According to r2SCAN+D3(BJ), carbon dioxide phase III (under 6 GPa pressure) has a cell volume per atom of 10.8 Å³ per atom. When CO2 (Pa-3) at ambient pressure is measured, the volume is 14.82 Å³/atom (150 K, diffraction). According to PBEsol+DMFT, delafossite CuAlO2 in R-3m (+1% uniaxial strain along [1-100]) has a largest screened d-shell local moment in the paramagnetic phase of 0.007 μB and a max. d-shell μ_inst of 0.364 μB. At the HSE06 level, Au2Se3Si in Cmc2_1, no. 36 (remark: doubtful: it relaxed to a cell whose proportions differ from the given one's by over 8%) shows an energy at which optical absorption first reaches 10 per micrometre of 3.801 eV, an optical reflectivity at a wavelength of 589 nm of 17.58 %, a refractive index at 589 nm of 2.444, a k at 589 nm of 0.000, a refractive index at 193 nm of 1.955 and a k at 193 nm of 1.613. At the r²SCAN level, FeNbO3 in R-3c, no. 167 shows an electronic DOS in a window of about ±0.2 eV centered on the Fermi energy of 0.592 states/eV per atom, an electron spin polarization in an energy window around EF of -99.90 % and a largest local magnetic moment (spin contribution) of 3.432 μB. According to r²SCAN, Al8Fe4U in I4/mmm, no. 139 (remark: doubtful: the cell isn't fully relaxed) has a cell volume per atom of 14.6 Å³ per atom. At the BEEF-vdW level, alpha-plumbic oxide in Pbcn, no. 60 shows a heat of formation of -0.87 eV atom⁻¹. Experimentally, it has a formation enthalpy of -63.2 kcal/mol (α, 298 K). According to r²SCAN, Al3Cu3Ru4 in Cm, no. 8 has a heat of formation of -0.17 eV atom⁻¹. At the r²SCAN level, Bi2O5Pb in Cmc2_1, no. 36 shows a cell volume per atom of 15.6 Å³ per atom. According to PBEsol, Pd3C in R-3c has a cell volume per atom of 12.8 Å³ per atom. At the r²SCAN level, Sc3Pd2Cu in P-3m1 shows a ρ_calc of 6.467 g/cc, an average nearest-neighbor distance ⟨dNN⟩ of 2.825 Å, a lattice parameter a of 4.632 Å, a cell parameter along the c axis of 11.37 Å and a Pd-site bond distance averaged over the first neighbor shell of 2.962 Å. At the r²SCAN level, Ge5Se12Sn in C2, no. 5 (-1% strain applied along the [100] axis) shows a calculated min. direct gap of 1.949 eV. At the SG4 level, ZrTe3 (zirconium tritelluride) in P4/nmm, no. 129 shows a cell volume per atom of 27.1 Å³ per atom. Experiment gives ZrTe3 (P21/m) a volume of 28.95 Å³/atom (293 K, diffraction). At the PBEsol level, Ag2MgSiTe4 in I-4 shows a heat of formation of -0.22 eV atom⁻¹. According to r²SCAN, reidite (zirconium(IV) silicate) in I4_1/a, no. 88 (+1.5% (110) biaxial strain, out-of-plane dimension fixed) (remark: doubtful) has an average electron effective mass of 4.02 mₑ. At the MS1 level, Cu3Ge (tricopper germanide) in Pm-3m, no. 221 ([001], [110] shear strain component = +0.75%) shows an electronic DOS in a window of about ±0.2 eV centered on the Fermi energy of 0.300 states/eV per atom, an avg. Fermi velocity vF of 10.13 10⁵ m/s, an energy difference ΔE with respect to the unstrained lattice of 0.128 meV/atom and a shearing stress of 0.500 GPa. At the PBEsol level, BaIn4P2 in C2/m, no. 12 shows an electronic DOS in a window of about ±0.2 eV centered on the Fermi energy of 0.403 states/eV per atom. According to HSE03, I6K2Sn in P4/mnc, no. 128 has a calculated min. direct gap of 1.244 eV. According to PET-MAD-S 1.6 (machine-learned potential), BaCuS3Sc in Cmcm, no. 63 has a cell volume per atom of 21.4 Å³ per atom. According to HISS, Co2Pd3Pt3 in Fmmm, no. 69 (remark: not the ground state) has a magnetic moment of 0.23 μ_B/atom. At the r²SCAN level, FeSe2Tl in C2/m, no. 12 (-1% strain applied along the [010] axis) (remark: not the ground state; doubtful) shows an electronic DOS in a window of about ±0.2 eV centered on the Fermi energy of 0.692 states/eV per atom, an energy difference ΔE with respect to the unstrained lattice of 0.759 meV/atom and a σ (uniaxial, tension positive) of -0.955 GPa. According to r²SCAN, IrSiTi in Pnma, no. 62 (+1% strain applied along the [001] axis) has a lattice parameter a of 6.249 Å, a unit-cell parameter b of 3.839 Å, a cell parameter along the c axis of 7.280 Å, a ρ_calc of 10.20 g/cc, an average nearest-neighbor distance ⟨dNN⟩ of 2.494 Å and a shortest Ti–X distance (X in the first shell) of 2.699 Å. According to r2SCAN+rVV10, Co2GeMo2Si3 in P4mm, no. 99 has a cell volume per atom of 12.4 Å³ per atom. At the r²SCAN level, AgHf3Mn2 in P4/mmm, no. 123 (under 5 GPa pressure) shows an electronic DOS in a window of about ±0.2 eV centered on the Fermi energy of 0.610 states/eV per atom. According to HSE12s, In4ScY3 in Im-3m, no. 229 has a calculated electronic band gap of 0.00 eV.